DFT results

Within DFT (r2SCAN), monoclinic W2O5 (C2/c, no. 15) (under biaxial strain of -2% in the (001) plane) is found to have a longest center-to-vertex distance in the W coordination polyhedron of 2.099 angstrom and a lattice strain perpendicular to the (001) planes of 2.329 %.
Within DFT-LDA, triclinic C9Fe3O9Te2 (P-1, no. 2) (at 1 GPa) (remark: doubtful) is found to have a directionally averaged hole effective mass (harmonic mean) of 4.668 mₑ.
tetragonal Co2IrNi3Ga2 (P-4m2, no. 115) (under biaxial strain of +1.5% in the (001) plane) was studied in DFT (r2SCAN), where its mean atomic volume equals 11.9 Å³/atom.
tetragonal CoNi2Cu2Al5 (P4mm, no. 99) was studied in DFT (PBEsol), where its bulk modulus K equals 157 GPa.
cubic Li2CuIn (F-43m, no. 216) was studied in LAK, where its DOS near EF (about ±0.2 eV) equals 0.302 states/eV per atom and its mean Fermi speed equals 10.70 10⁵ m/s.
Within GLLB-SC, tetragonal Ta4Ir5P5 (I-4, no. 82) is found to have a calculated minimum direct band gap of 1.590 eV.
Within MACE-MPA-0 (machine-learned potential), tetragonal La2HfRh4Ge3 (P-4m2, no. 115) (under biaxial strain of -1% in the (100) plane) is found to have an elastic strain energy of 1.968 meV atom⁻¹ and an average in-plane normal stress (+ tensile, − compressive) of -1.638 GPa.
Nb3WCo2Si4 (C2) was studied in DFT (r2SCAN), where its bulk modulus K equals 236 GPa.
Within WC, trigonal Ni7Ge2Si2 (P3m1, no. 156) (at 6 GPa) is found to have a DOS near EF (about ±0.4 eV) of 0.504 states/eV per atom.
Within DFT (r2SCAN), tetragonal VNi5Cu2 (I4/mmm, no. 139) (+2.4% (001) biaxial strain, out-of-plane dimension fixed) is found to have an avg. NN distance rNN of 2.488 angstrom, a minimum distance from Ni to its nearest neighbors of 2.476 angstrom and a longest center-to-vertex distance in the Ni coordination polyhedron of 2.575 angstrom.
Ti3SnO8 (P2) (+1.5% uniaxial strain along [100], other dimensions held) was studied in r2SCANh, where its calculated minimum direct band gap equals 3.819 eV.
C3H5N9 (P-1) (+3% biaxial strain in the (001) plane, other dimensions held) was studied in HSE06+D3, where its calculated energy band gap equals 4.75 eV.
Co3NiAl4 (P3m1) was studied in r2SCAN+rVV10, where its bulk modulus K equals 133 GPa.
tetragonal Mn8Sn (I4/mmm, no. 139) (+2% [001] uniaxial strain, lateral dimensions fixed) was studied in optB86b-vdW, where its calculated energy band gap equals 0.00 eV.
tetragonal ordered TiTa0.5Nb0.5NiGe5 (I4/mmm, no. 139) was studied in SevenNet-l3i5 (machine-learned potential), where its E_f equals -0.12 eV atom⁻¹.
Within r2SCAN+rVV10, orthorhombic ScTlTe3 (Cmc21, no. 36) is found to have a DOS near EF (about ±0.2 eV) of 0.068 states/eV per atom.
Within DFT (PBEsol), trigonal ScInPbCl6 (P312, no. 149) is found to have a mean atomic volume of 30.7 Å³/atom.
tetragonal ordered NaTa0.25Nb0.75N2 (P-4, no. 81) was studied in DFT (r2SCAN), where its mean atomic volume equals 15.6 Å³/atom.
tetragonal Tl3SeO4F (I4/mcm, no. 140) was studied in WC (remark: doubtful), where its CBM effective mass equals 0.76 mₑ.
monoclinic SnTaPt2Se8 (P2/m, no. 10) was studied in r2SCAN+rVV10, where its density ρ equals 7.766 g/cc, its avg. NN distance rNN equals 2.550 angstrom, its lattice parameter along the a axis equals 6.414 angstrom, its lattice constant b equals 3.700 angstrom, its c-axis lattice parameter equals 11.91 angstrom and its conventional unit-cell parameter β equals 90.11 deg.
tetragonal BaMgAg2Al (I-4m2, no. 119) (uniaxial [110] strain of +1%) was studied in DFT (r2SCAN), where its lattice parameter along the a axis equals 4.540 angstrom, its c-axis lattice parameter equals 12.15 angstrom, its density ρ equals 5.363 g/cc, its avg. NN distance rNN equals 2.898 angstrom, its minimum distance from Ag to its nearest neighbors equals 2.742 angstrom and its longest center-to-vertex distance in the Ag coordination polyhedron equals 2.998 angstrom.
tetragonal Cs2MnCl4 (I4/mmm, no. 139) was studied in r2SCAN+rVV10 (remark: not the ground state), where its mean atomic volume equals 31.1 Å³/atom.
Within DFT (r2SCAN), PbSnO3 (I4/m) (at 5 GPa) is found to have a lattice parameter along the a axis of 12.48 angstrom, a c-axis lattice parameter of 3.931 angstrom, a density ρ of 8.107 g/cc, an avg. NN distance rNN of 2.018 angstrom and an average distance from the Sn site to its 6 nearest neighbors of 2.099 angstrom. Measurements on PbSnO3 (phase not stated) at ambient pressure find a density of 8.1 g/cm³.
Within r2SCAN+D3(BJ), B5H9 (I4mm) (remark: doubtful) is found to have a directionally averaged hole effective mass (harmonic mean) of 2.189 mₑ.
tetragonal UAsSb (P4/nmm, no. 129) was studied in DFT (r2SCAN), where its mean atomic volume equals 24.9 Å³/atom. Measurements on it find a volume of 24.32 Å³/atom (diffraction).
hexagonal Hf5Sb4 (P63/mcm, no. 193) was studied in DFT (PBEsol), where its E_f equals -0.52 eV atom⁻¹.
tetragonal Mn5Mo2 (I4/mmm, no. 139) was studied in r2SCAN+SOC (remark: doubtful), where its DOS near EF (about ±0.2 eV) equals 1.008 states/eV per atom, its largest atomic spin magnetic moment equals 3.767 μ_B and its largest magnitude of the atomic orbital moment μL equals 0.011 μ_B.
orthorhombic MoSnSe4 (Imm2, no. 44) was studied in r2SCAN+rVV10, where its E_f equals -0.27 eV atom⁻¹.
Within MACE-MPA-0 (machine-learned potential), orthorhombic Nb5Pb (Cmmm, no. 65) (under biaxial strain of +1% in the (010) plane) is found to have an elastic strain energy of 2.834 meV atom⁻¹ and an average in-plane normal stress (+ tensile, − compressive) of 2.335 GPa.
Within DFT (r2SCAN), hexagonal PdS (P63/mmc, no. 194) is found to have an elastic stiffness constant C44 of -2.42 GPa.
Within DFT (r2SCAN), cubic RhPtAl2 (Fm-3m, no. 225) (remark: doubtful: the cell is unstable against strain in DFT) is found to have an elastic stiffness constant C11 of 176.2 GPa, an elastic stiffness constant C12 of 228.5 GPa and an elastic stiffness constant C44 of 107.3 GPa.
ScICl (P1) (+1.5% biaxial strain in the (001) plane) was studied in rev-vdW-DF2 (remark: doubtful: the average over energy may be far from the value at the Fermi level itself, and can even change the other way), where its DOS near EF (about ±0.4 eV) equals 0.711 states/eV per atom.